Simulation summary

## Ga3AlAs4 (P3m1), (11-20) surface, 8.0 Å film
HSE06@PBE results
calculated minimum vertical band gap: 2.318 eV
experiment: Ga0.75Al0.25As (alloy, F-43m): band gap = 1.81 eV (film, 300 K, direct, reflectivity)

## 1T-stannic selenide, 2D slab, layer count 1
PBE+D3 results
conduction band minimum below the vacuum level: 5.19 eV
experiment: SnSe2 (P-3m1): electron affinity = 5.18 eV (n-type)

## rutile germanium(IV) oxide
revPBE+D3(BJ) results
remark: doubtful: it includes the strain energy of another functional's geometry
formation enthalpy: -1.62 eV/atom
experiment: formation enthalpy = -580.2 kJ/mol, or -2.0045 eV/atom (crII, 298.15 K)

## ThCu2Si2 (I4/mmm), Sr substituting for Th, 1 in 5
r2SCAN meta-GGA results
ΔE_sub: 0.81 eV

## cristobalite-type aluminium orthophosphate (I-4), (100) face, d_slab = 10.2 Å
PBE+D3(BJ) results
ionization energy: 8.38 eV

## rock-salt TiN (Fm-3m), (001) surface, 6.3 Å film
LDA (VWN) results
D(E) averaged from about 0.2 eV below to about 0.2 eV above EF: 0.386 states/eV per atom

## tetragonal HfNiSi (I-4m2), with -0.75% equibiaxial strain parallel to (001) in the ordered crystal's frame
DFT (PBE) results
lattice parameter a: 4.059 Å
c lattice constant: 5.816 Å

## matlockite-type BaFI, Te_I center, 1/8 substitution
DFT (PBE) results
net μ_spin per cell: 1 μ_B
max. atomic spin moment ms: 0.619 μ_B

## monoclinic GeO4Sn (P21/c), (010) face, d_slab = 4.7 Å
DFT (PBE) results
ionization energy: 8.15 eV

## monoclinic C3Ge2Si5 (Cm), P_Si center (site 5 of 5), 1/15 substitution
r2SCAN+D3(BJ) results
D(E) averaged from about 0.4 eV below to about 0.4 eV above EF: 0.121 states/eV per atom

## rhombohedral HfLi2O6W (R3), Li_i[0] center, 40-atom cell, μi = μi(pure element)
DFT-LDA results
remark: doubtful: it includes the strain energy of another functional's geometry
formation energy E_f: -1.27 eV

## lonsdaleite (C) (P63/mmc), (0001) surface, 18.7 Å film, hydrogen-capped
HSE06@PBE results
calculated Eg: 2.90 eV
experiment: bulk C (phase not stated): band gap = 5.5 eV (293 K, insulating carbon)

## zinc-blende GeSi (F-43m), (110) face, 15.7 Å slab, dangling bonds saturated with H
DFT (PBEsol) results
calculated Eg: 0.77 eV
experiment: Si0.5Ge0.5 (alloy, amorphous): optical gap = 1.43 eV (film, hydrogenated a-Si,Ge:H, about 50 at.% Ge, magnetron sputtered, Tauc plot)

## monoclinic AlGaInSb3 (Cm), (010) face, d_slab = 19.9 Å
DFT (PBEsol) results
calculated Eg: 0.53 eV

## B1 columbium carbide
revPBE results
atomic volume: 11.4 Å3/atom
experiment: volume = 11.16 Å³/atom (diffraction)

## monoclinic Mo2S3Te (Cm)
PET-OMat-S+D3(BJ) (machine-learned potential) results
atomic volume: 19.2 Å3/atom